Calculated properties

1. BiTaS4 (space group Cm), neutral Ta vacancy, 36-atom cell: optB88-vdW density of states within about 0.4 eV of the Fermi energy 0.235 states/eV per atom
2. hexagonal tungsten disulfide (WS2) (space group P63/mmc, No. 194), iodine-for-sulfur substitution (IS), 1 out of 16: r2SCAN+D3(BJ) (remark: doubtful: it includes the strain energy of another functional's geometry) ΔE_sub 2.71 eV
3. rhombohedral GaTlSeTe (space group R3m, No. 160), freestanding sheet, 1L nanosheet: PBEsol+D3 (remark: doubtful) electron affinity χ 3.75 eV
4. monoclinic ZnNa2GeO4 (space group C2/m, No. 12): DFT (PBE) average volume per atom 10.8 Å³/atom [experiment: ZnNa2GeO4 (Pc): volume = 13.26 Å³/atom (diffraction)]
5. MnBi2S4 (space group R-3m): WC magnetization M 0.71 μB/atom
6. IrCo3Si4 (space group R3), neutral Si vacancy (next to 5 Co, 2 Ir and 6 Si), 32-atom cell: DFT (PBE) (remark: doubtful: the moment doesn't fit the electron count, so bands are partly filled on this k-mesh) net magnetic moment of the simulation cell (spin only) 3.574 μ_B, maximum local spin moment 0.382 μ_B
7. rhombohedral ordered In0.5Ga1.5O3 (space group R3, No. 146), neutral gallium vacancy (VGa) (site 2 of 3), 40-atom supercell, referenced to the pure elements: DFT (PBEsol) defect formation enthalpy ΔH_f 9.14 eV
8. tetragonal LuSiGeNbO8 (space group I-4m2, No. 119): DFT (PBE) polycrystalline transverse sound velocity 3.837 km/s, Debye characteristic temperature from elastic data 564.0 K